At the BLYP level, VRh3 [P63/mmc] shows a density of states within about 0.2 eV of the Fermi energy of 0.668 states/eV per atom.
At the LAK level, rhombohedral PbNiC2O6 [R-3m, No. 166] (at p = 5 GPa) shows a net magnetization of 0.2 μ_B/atom.
At the HSE06 hybrid DFT level, cubic Li2RhGa [F-43m, No. 216] shows a density of states within about 0.2 eV of the Fermi energy of 0.268 states/eV per atom and an average v_F of 9.626 10⁵ m/s.
According to optB86b-vdW, tetragonal InAl4Sb2As3 [I-4m2, No. 119] has a hole effective mass (harmonic mean over directions) of 0.148 m_e.
According to MACE-MPA-0 (machine-learned potential), orthorhombic Sr2AuIn [Amm2, No. 38] has a bulk modulus B_0 of 27 GPa.
At the DFT-LDA level, a two-dimensional structure of SnZnSe2 (biaxially strained in plane by +1.2%) (remark: doubtful) shows an ionization potential (IP) of 5.7 eV.
According to r2SCAN meta-GGA, monoclinic Pd7Li3 [C2/m, No. 12] has a density of states within about 0.2 eV of the Fermi energy of 0.730 states/eV per atom.
At the r2SCAN meta-GGA level, tetragonal HfTiZr4In4 [P4/m, No. 83] shows a formation energy from the elements of -0.2 eV per atom.
At the r²SCAN+D3(BJ) level, monoclinic TaSn2Pt2S10 [C2/m, No. 12] shows an average volume per atom of 21 Å3/atom.
At the PET-OMat-S (machine-learned potential) level, trigonal CaMn2Sb2 [P-3m1, No. 164] ((0001) biaxial strain, ε = +2%) (remark: not the ground state; doubtful: it relaxed to a cell whose proportions differ from the given one's by over 8%) shows an average volume per atom of 27 Å3/atom.
According to PET-OMat-S (machine-learned potential), Mg8SSe7 [P3m1] has an average volume per atom of 26 Å3/atom.
At the HSE06+D3 level, monoclinic C6H8N2O2 [P21/c, No. 14] ((010) biaxial strain, ε = -1%) shows a lattice parameter a of 4.050 angstrom, a unit-cell edge length b of 8.901 angstrom, a cell length c of 8.697 angstrom, a mass per unit volume of 1.523 g/cc, a mean NN distance of 1.161 angstrom and a shortest center-to-vertex distance in the O coordination polyhedron of 1.286 angstrom. Experiment gives C6H8N2O2 (P21/c) a = 3.997, b = 8.918, c = 8.925 Å (single crystal, 173 K, single-crystal X-ray diffraction, on the paper's own axes).